{"compound": "titanium monosulfide (TiS)", "space_group": "P-6m2", "method": "GFN1-xTB (tight binding)", "D(E) averaged from about 0.4 eV below to about 0.4 eV above EF [states/eV per atom]": 2.730}
{"compound": "NbMoNi2Al4", "space_group": "P-4m2", "system": "neutral molybdenum vacancy (VMo), 32 atoms per supercell", "method": "r2SCAN+SOC", "D(E) averaged from about 0.4 eV below to about 0.4 eV above EF [states/eV per atom]": 0.783}
{"compound": "YBiO2Se", "space_group": "Cmcm", "method": "GGA-PBEsol", "electron effective mass [m_e]": 0.55}
{"compound": "YZrB4", "space_group": "P6/mmm", "system": "(11-20) surface, 8.0 Å film", "method": "r²SCAN", "avg. NN distance rNN [Å]": 2.029, "slab thickness between the outermost nuclei [Å]": 6.972, "shortest interatomic contact [Å]": 1.669}
{"compound": "Al3PAs2", "space_group": "P63mc", "system": "(10-10) face, d_slab = 3.4 Å", "method": "MACE-MPA-0 (machine-learned potential)", "surface formation energy [J/m^2]": 0.58}
{"compound": "LaRu2Ge2", "space_group": "I4/mmm", "system": "(100) face, d_slab = 8.5 Å", "method": "r2SCAN+SOC", "surface formation energy [J/m^2]": 1.89}
{"compound": "DyZnAl", "space_group": "P-62m", "method": "MACE-MPA-0 (machine-learned potential)", "mean atomic volume [Å3/atom]": 20.4}
{"compound": "TaW2S4Se2", "system": "antimony dopant on a tantalum site (SbTa) in a sheet, site fraction 1/5", "method": "TM", "remark": "doubtful", "vacuum work function [eV]": 5.16}
{"compound": "wurtzite-derived Mg2PN3", "system": "cobalt dopant on a magnesium site (CoMg), site fraction 1/12", "method": "r2SCAN50", "calculated width of the largest electronic gap close to EF [eV]": 7.729, "calculated HOMO-LUMO gap [eV]": 7.729, "net magnetic moment of the simulation cell (spin only) [μ_B]": 3, "maximum local spin moment [μ_B]": 2.705, "expt.": "undoped Mg2PN3 (Cmc21): band gap 5.3 eV (powder, N K-edge X-ray emission and absorption spectroscopy)"}
{"compound": "TaMo10", "space_group": "C2/m", "method": "vdW-DF-C09", "D(E) averaged from about 0.4 eV below to about 0.4 eV above EF [states/eV per atom]": 0.606}
{"compound": "TaCo", "space_group": "Cmcm", "system": "(110) face, d_slab = 12.7 Å", "method": "HISS", "D(E) averaged from about 0.2 eV below to about 0.2 eV above EF [states/eV per atom]": 0.586}
{"compound": "Sr2LaNbN4", "space_group": "Pmn21", "system": "neutral nitrogen vacancy (VN) (site 1 of 3), 32 atoms per supercell", "method": "HSE", "calculated width of the largest electronic gap close to EF [eV]": 1.039, "calculated HOMO-LUMO gap [eV]": 0.400, "net magnetic moment of the simulation cell (spin only) [μ_B]": 1}